DFT results

Within DFT (r2SCAN), YRhZn2Cd2 (Imm2) is found to have a volume per atom of 17.9 Å3/atom.
Within PET-OMat-S (machine-learned potential), L21 YCu2In is found to have a volume per atom of 18.2 Å3/atom. In experiments on it, the volume is 17.98 Å³/atom (diffraction).